DFT results

* MoWC (Pmn21): revPBE (remark: doubtful: it includes the strain energy of another functional's geometry) enthalpy of formation -0.11 eV atom⁻¹
* tetragonal PbTiO$_3$: rSCAN (remark: doubtful: it includes the strain energy of another functional's geometry) enthalpy of formation -2.61 eV atom⁻¹; vs expt.: formation enthalpy -286.5 kcal/mol (distorted CaTiO3 type, 298 K)
* PbZn2S2Se (I-4m2): DFT-PBEsol enthalpy of formation -0.53 eV atom⁻¹
* orthorhombic IrCu (Pmmn): PET-OMAD-S (machine-learned potential) enthalpy of formation 0.09 eV atom⁻¹
* BAlSb2 (R3m): DFT (LDA) enthalpy of formation 0.32 eV atom⁻¹
* tetragonal HfZrW$_2$N$_4$ (I$\bar{4}$m2): DFT-PBEsol enthalpy of formation -0.93 eV atom⁻¹
* cubic LiRuAl$_2$ (Fm$\bar{3}$m): DFT-PBEsol enthalpy of formation -0.47 eV atom⁻¹
* AgI (Fm-3m): MACE-MPA-0 (machine-learned potential) enthalpy of formation -0.31 eV atom⁻¹; vs expt.: AgI (P63mc): formation enthalpy -62 kJ/mol (at 298 K, from a thermochemical table)
* LaIrSi3 (I4mm): DFT-PBEsol enthalpy of formation -0.91 eV atom⁻¹
* wurtzite ZnS (P63mc), started as wurtzite: DFT-PBEsol enthalpy of formation -0.81 eV atom⁻¹; vs expt.: ZnS (F-43m): formation enthalpy -205.98 kJ/mol, or -1.0674 eV/atom (298 K, more stable of two crystalline forms)
* rhombohedral Cu$_2$ScGaO$_4$ (R$\bar{3}$m), (1,1) superlattice: DFT-PBEsol enthalpy of formation -1.88 eV atom⁻¹
* rhombohedral ordered Sc$_{0.5}$In$_{0.5}$N (R3m): DFT-PBE enthalpy of formation -0.75 eV atom⁻¹
* hexagonal VMo$_3$N$_4$ (P$\bar{6}$m2): WC (remark: doubtful: it includes the strain energy of another functional's geometry) enthalpy of formation -0.97 eV atom⁻¹
* tetragonal In$_2$AlAs$_2$Sb (I$\bar{4}$m2): DFT-PBEsol enthalpy of formation -0.18 eV atom⁻¹
* trigonal ordered Ta$_{1.5}$Nb$_{0.5}$C (P3m1): DFT (r2SCAN) enthalpy of formation -0.70 eV atom⁻¹
* rhombohedral TiSiC$_2$ (R3m): DFT-PBEsol enthalpy of formation -0.09 eV atom⁻¹
* TaNbC2 (P-3m1): DFT-PBEsol enthalpy of formation -0.27 eV atom⁻¹
* rhombohedral TiTaGe$_2$ (R$\bar{3}$m): DFT (LDA) (remark: doubtful: it includes the strain energy of another functional's geometry) enthalpy of formation -0.29 eV atom⁻¹
* hexagonal CaCuN (P6$_3$/mmc): DFT (LDA) enthalpy of formation -0.62 eV atom⁻¹
* TiZr3N4 (P4/mmm): DFT-PBEsol enthalpy of formation -1.88 eV atom⁻¹
* rhombohedral Sc$_2$InGaN$_4$ (R$\bar{3}$m): DFT-PBEsol enthalpy of formation -1.01 eV atom⁻¹
* cubic LiTlGe (F$\bar{4}$3m): vdW-DF-cx enthalpy of formation -0.08 eV atom⁻¹
* NaCl-type HfC: DFT-PBE enthalpy of formation -1.01 eV atom⁻¹; vs expt.: formation enthalpy -208 kJ/mol (298 K)
* rhombohedral RbSe$_3$Cl (R3m): DFT-PBEsol enthalpy of formation -0.42 eV atom⁻¹
* B2 HfRu: PET-OMat-S (machine-learned potential) enthalpy of formation -0.79 eV atom⁻¹; vs expt.: formation enthalpy -184 kJ/mol, or -0.951 eV per atom (by calorimetry)
* tetragonal HfZrTi$_2$N$_4$ (I$\bar{4}$m2): DFT-PBEsol enthalpy of formation -1.87 eV atom⁻¹
* WMoN (R3m): DFT-PBE enthalpy of formation -0.18 eV atom⁻¹
* Ni2GeSi (Pmm2): DFT (r2SCAN) enthalpy of formation -0.25 eV atom⁻¹
* rhombohedral Pb$_3$CdTe$_4$ (R$\bar{3}$m): PET-OMAD-S (machine-learned potential) enthalpy of formation -0.34 eV atom⁻¹
* TiSiO4 (Cmmm): DFT-PBEsol enthalpy of formation -2.92 eV atom⁻¹
* niningerite (MgS): DFT-PBE enthalpy of formation -1.43 eV atom⁻¹; vs expt.: formation enthalpy -79.4 kcal/mol, or -1.72 eV/atom (298 K)
* NiCuAl3 (P3m1): DFT-PBE enthalpy of formation -0.42 eV atom⁻¹